Compound  Symmetry  System  Method  Remark  Result  expt.
BrF$_3$PdRb$_2$  Amm2  in the K$_2$PdF$_3$Br lattice  AM05  -  calculated band gap 1.02 eV  -
GaKSe$_2$  C2/c  (001) plane strained biaxially by +2.4%  r2SCANh  -  calculated minimum direct band gap 3.535 eV  -
Sn$_2$SrTe$_3$  P-3m1  -  PET-OMAD-S (machine-learned potential)  -  lowest optical phonon frequency at Γ (imaginary shown as negative) 47.83 1/cm  -
HgPb$_2$S$_3$  C2/m  -  r2SCANh  -  calculated band gap 1.17 eV  -
Ga$_2$In$_2$N$_2$PSb  Pm  -  DFT-r2SCAN  -  formation energy from the elements -0.05 eV atom⁻¹  -
CaRu2Al3  P4/mmm  -  DFT (LDA)  -  formation energy from the elements -0.50 eV atom⁻¹  -
CaCl$_6$Zr  Fm-3m  -  DFT-PBEsol  -  lowest optical phonon frequency at Γ (imaginary shown as negative) -34.12 1/cm; average high-frequency dielectric constant 2.920; long-wavelength index of refraction (isotropic average) 1.709; birefringence n$_∥$ − n$_⊥$ relative to the optic axis 0.000  -
CsCu$_3$O$_2$  P-3m1  -  DFT-HSE06  -  calculated minimum direct band gap 2.972 eV  -
Na2HgGeTeSSe2  P1  -  DFT-PBEsol  doubtful: the gap is so narrow that the bands may be inverted  electron effective mass m* 0.12 mₑ  -
AgLiO$_4$Sr$_2$  P4/mmm  +3% axial strain in the [001] direction  HSEsol  -  lowest optical phonon frequency at Γ (imaginary shown as negative) 90.39 1/cm  -
Ag$_2$Ga$_2$S$_3$Se  C2  -  DFT (LDA)  -  formation energy from the elements -0.54 eV atom⁻¹  -
NiSn  P6$_3$/mmc  -  DFT-PBEsol  -  density of states within about 0.2 eV of the Fermi energy 0.512 states/eV per atom; mean Fermi velocity ⟨v$_F$⟩ 7.110 10⁵ m/s  -
BrF$_2$IPdRb$_2$  Pm  -  DFT-PBEsol  -  electron effective mass m* 0.94 mₑ  -
AsBiO$_4$  I4$_1$/a  (110) plane strained biaxially by -1%  DFT-r2SCAN  -  average volume per atom 12.5 Å³ per atom  unstrained AsBiO4 (I41/a): volume 12.58 Å³/atom (diffraction)
Au$_2$CaMg  P4/mmm  -  DFT-HSE06  -  average volume per atom 21.0 Å³ per atom  -
GaN$_2$SnTi$_4$  P-6m2  -  DFT-r2SCAN  -  average volume per atom 13.6 Å³ per atom  -
Ti2N  P-3m1  +3.6% shear strain between [11-20] and [1-100]  GFN1-xTB (tight binding)  -  strain energy E$_s$ 4.494 meV per atom; τ 3.277 GPa  -
MoTi  Amm2  -  r2SCAN+rVV10+SOC  -  density of states within about 0.2 eV of the Fermi energy 1.012 states/eV per atom  -
M-O$_4$TaY  C2/c  +1% axial strain in the [100] direction  DFT-HSE06  -  a-axis lattice constant 7.036 Å; lattice constant b 10.94 Å; c lattice constant 5.062 Å; crystal density 7.535 g cm⁻³; nearest-neighbor distance averaged over all atoms 1.958 Å; distance from oxygen to the closest atom in its first coordination shell 1.859 Å  O4TaY (C2/c): b = 10.922 Å (powder X-ray diffraction, on the paper's own axes); unstrained O4TaY (phase not stated): density 7.5 g/cm³ (Nb-activated phosphor)
Cu$_3$KO$_2$  P-3m1  -  AM05  -  formation energy from the elements -0.59 eV atom⁻¹  -
Au$_5$W  R32  -  SevenNet-0 (machine-learned potential)  without LO-TO splitting  highest optical phonon frequency at Γ 133 1/cm  -
Ir$_2$MoTa  Cmmm  -  PET-OMAD-S (machine-learned potential)  -  average volume per atom 15.0 Å³ per atom  -
GeSi$_9$Sn$_2$  P3m1  -  HSE12  doubtful  calculated band gap 0.21 eV  -
Pd$_2$Ta  Immm  -0.75% axial strain in the [001] direction  HISS  doubtful: it relaxed to a cell whose proportions differ from the given one's by over 8%  density of states within about 0.2 eV of the Fermi energy 0.426 states/eV per atom; mean Fermi velocity ⟨v$_F$⟩ 5.801 10⁵ m/s; strain energy E$_s$ 0.802 meV per atom; tension-positive uniaxial stress -2.045 GPa  -
AlBiCsH  P3m1  -  RPA@r2SCAN  -  formation energy from the elements -0.39 eV atom⁻¹  -
GeInPt$_6$  P4/mmm  -  DFT (LDA)  doubtful: it includes the strain energy of another functional's geometry  formation energy from the elements -0.33 eV atom⁻¹  -
HgO$_6$V$_2$  C2/m  -  DFT-r2SCAN  without LO-TO splitting  highest optical phonon frequency at Γ 979 1/cm  -
GaIn$_2$Zr  I4/mmm  -  SCAN+rVV10  -  density of states within about 0.2 eV of the Fermi energy 0.278 states/eV per atom; mean Fermi velocity ⟨v$_F$⟩ 7.825 10⁵ m/s  -
S$_4$Sb$_2$Si  R-3m  -  DFT (LDA)  doubtful: it includes the strain energy of another functional's geometry  formation energy from the elements -0.34 eV atom⁻¹  -
Rh$_3$V  R-3m  -  DFT (LDA)  -  density of states within about 0.4 eV of the Fermi energy 0.792 states/eV per atom  -
AlBiCl$_6$  P312  -  rVV10  -  lowest optical phonon frequency at Γ (imaginary shown as negative) 11.77 1/cm  -
InRh$_2$Si  P4/mmm  in the MgRh$_2$Si lattice  DFT-PBEsol  -  in-plane ρλ product 12.28 10⁻¹⁶ Ω m²; c-axis resistivity–mean free path product 11.40 10⁻¹⁶ Ω m²  -